DFT results

According to r²SCAN, tetragonal Ag2LaSi2 (space group I4/mmm, no. 139) has a volume of 20 Å³/atom. In the lab, it shows a volume of 19.63 Å³/atom (diffraction).

At the r²SCAN level, trigonal Al2Ga2MgLa (space group P-3m1, no. 164) shows a mean Bader basin volume (La) of 24.2 Å³, a mean Bader basin volume (Mg) of 6.5 Å³, a mean Bader basin volume (Ga) of 28.9 Å³ and a mean Bader basin volume (Al) of 17.7 Å³.

At the r²SCAN level, tetragonal PaBaTl2F8 (space group I-4m2, no. 119) shows a volume of 19 Å³/atom.

At the r2SCAN shifted to the HSE06 gap level, rhombohedral Sr4N2ClF (space group R-3m, no. 166) shows an onset of direct absorption at 1 per μm of 2.88 eV, a calculated onset above band gap of 0.16 eV, an onset of direct absorption at 10 per μm of 3.17 eV, a direct absorption at 589 nm of 0.00 per μm and an efficiency of an ideal solar cell 0.5 μm thick by direct absorption of 5.7 %.

According to r²SCAN, tetragonal Zn9Cu2La (space group I41/amd, no. 141) has a states at the Fermi level of 0.23 per eV per atom.

At the r²SCAN level, WMoNi6 (space group Pmm2) shows an electrons per atom (filled shells, W 5d) of 5.1, a band centre from the Fermi level (filled shells, W 5d) of -3.65 eV, an electrons per atom (filled shells, Mo 4d) of 5.4, a band centre from the Fermi level (filled shells, Mo 4d) of -3.43 eV, an electrons per atom (filled shells, Ni 3d) of 8.8 and a band centre from the Fermi level (filled shells, Ni 3d) of -2.42 eV.

According to r²SCAN, orthorhombic IrSrB (space group Cmce, no. 64) has a field gradient Vzz (Sr) of -6.44 ×10²¹ V/m², a field gradient's asymmetry (Sr) of 0.32, a quadrupole coupling size (Sr) of 47.5 MHz, a highest NQR line (Sr) of 7.85 MHz, a field gradient Vzz (B) of -1.98 ×10²¹ V/m² and a field gradient's asymmetry (B) of 0.97.

According to r²SCAN, triclinic TlPTeO5 (space group P-1, no. 2) has a distance to the next valence band of 0.26 eV.